Simulation summary

Formula	Symmetry	Case	Functional	Remark	Result	measured
Sc3MoN4	I-43m	-	r2SCAN	-	e_33,max 0.00 C m⁻²; maximum longitudinal piezoelectric coefficient d_33 0.0 pC/N; maximum longitudinal piezoelectric voltage coefficient 0.0 mV m/N; largest shear piezoelectric strain constant 0.0 pC/N; hydrostatic piezoelectric coefficient d_h 0.0 pC/N; maximum thickness-extensional electromechanical coupling k_t² 0.0 %	-
tetragonal Ta2Se	P4/nmm, No. 129	-	vdW-DF-cx	-	ρ 13.20 g cm⁻³; energy relative to competing phases -12 meV/atom; DOS(E_F) 0.63 per eV per atom	-
tetragonal GaAg2BSe4	I-4, No. 82	(101) face	r2SCAN+rVV10	from the mean of two faces 0.4 eV apart	electron affinity χ from a semilocal functional 4.21 eV; semilocal ionization energy 5.58 eV	-
alpha-Ta2SrO6	-	(201) face	r2SCAN+rVV10	-	ionization potential 6.05 eV	-
monoclinic Al7Ga16In8LuO48	C2, No. 5	-	r2SCANh	-	calculated VBM–CBM gap 3.62 eV	-
Ag3CdIn	P21/m	-	r2SCAN	-	ρ 9.68 g cm⁻³; energy relative to competing phases 8 meV/atom; cohesive energy E_c 2.47 eV per atom; DOS(E_F) 0.27 per eV per atom	-
tetragonal Sc4SiSe3	I4/mmm, No. 139	-	r2SCAN+rVV10	-	calculated VBM–CBM gap 0.00 eV	-
tetragonal Zn2CuNi	P4/mmm, No. 123	-	r2SCAN	-	root-mean-square Fermi speed ⟨v_F²⟩^(1/2) 7.95 10⁵ m/s; plasma frequency ω_p along a 6.60 eV; plasma frequency ω_p along b 6.60 eV; c-axis plasma frequency 8.75 eV	-
triclinic Sr12Co6Si11O42C	P1, No. 1	-	r2SCAN+U	-	ΔH_f -2.95 eV per atom	-
trigonal AlAgS2	P3m1, No. 156	-	HISS	-	HISS-predicted energy gap 3.42 eV; offset of the lowest direct gap above the band gap calculated with HISS 0.10 eV	AlAgS2 (I-42d): band gap 3.13 eV (single crystal, room-temperature gap)
tetragonal SnThN	P4/nmm, No. 129	-	r2SCAN	-	shear modulus G 32 GPa; Young's modulus of elasticity 84 GPa	-
Zr3Cu4Si4	Immm	(121) surface	r2SCAN	-	surface energy 1.55 J/m²	-
orthorhombic RhLiNa2H4	Cmcm, No. 63	-	r2SCAN	-	V/N 12.0 A^3/atom	-
rhombohedral LaSr2N2	R-3m, No. 166	-	r2SCAN+rVV10	-	incompressibility 44 GPa	-
Ag2MgSnTe4	I-42m	elements: metals	r2SCAN	-	minimum anti-site pair energy 0.10 eV	-
Cs2GeSe3	C2/m	-	r2SCAN+rVV10	-	ρ 4.31 g cm⁻³; energy relative to competing phases -33 meV/atom; cohesive energy E_c 3.36 eV per atom	Cs2GeSe3 (monoclinic): density 4.248 g/cm³ (X-ray density)
c-In2O3	-	H_i	the study of a defect (r2SCAN, against HSE06's band edges)	-	formation energy of the defect with the Fermi level at mid-gap, under growth conditions that favour it -0.50 eV	-
hexagonal Ni4YB	P6/mmm, No. 191	-	r2SCAN	-	shear modulus G 83 GPa; Young's modulus of elasticity 216 GPa	-
orthorhombic NiWB2	Pnma, No. 62	-	r2SCAN	-	calculated VBM–CBM gap 0.00 eV	-
hexagonal AlNa3K6Sb4	P63/mmc, No. 194	-	HSE06	-	calculated VBM–CBM gap 1.42 eV	-
tetragonal PdTa	P4/nmm, No. 129	-	r2SCAN	-	A({001})/A_total from the Wulff construction 18.5 %	-
hexagonal Al3PtLu3Ge2	P-62m, No. 189	-	r2SCAN	-	incompressibility 106 GPa	-
orthorhombic ZnCu2SiSe2S2	Pmn21, No. 31	-	r2SCAN	-	ρ 4.72 g cm⁻³; energy relative to competing phases -1 meV/atom; cohesive energy E_c 3.69 eV per atom	-
SrPtZn	Cmcm	(130) surface	r2SCAN	-	surface energy 0.70 J/m²	-
cubic ZnAu2Hf	Fm-3m, No. 225	-	r2SCAN	-	shear modulus G 21 GPa; Young's modulus of elasticity 61 GPa	-
tetragonal Nb2Zr	I4/mmm, No. 139	(110) face, sites: 1	RPA, on RPBE's structures	-	E_ads(H) from the RPA -0.98 eV	-
Sr2As	I4/mmm	(110) surface	RPBE	-	DFT (RPBE) adsorption energy for H* -0.50 eV; DFT (RPBE) adsorption energy for O* -2.71 eV; ΔE_H* − ΔE_O* (RPBE) 2.21 eV	-
monoclinic GaLa2N3	C2/c, No. 15	-	HSE06	-	V/N 15.5 A^3/atom	-
rhombohedral Al3Tb	R-3m, No. 166	-	r2SCAN	-	V/N 19.4 A^3/atom	-
NiGeTeO6	P-31c	-	r2SCAN+U	-	ΔH_f -1.43 eV per atom	-
Rb2MgSnTe4	I-42m	-	r2SCAN+rVV10	-	ρ 4.79 g cm⁻³; energy relative to competing phases -31 meV/atom; cohesive energy E_c 3.05 eV per atom	-
monoclinic Lu2O4	C2/m, No. 12	-	HSE06	-	calculated smallest direct gap 5.96 eV	-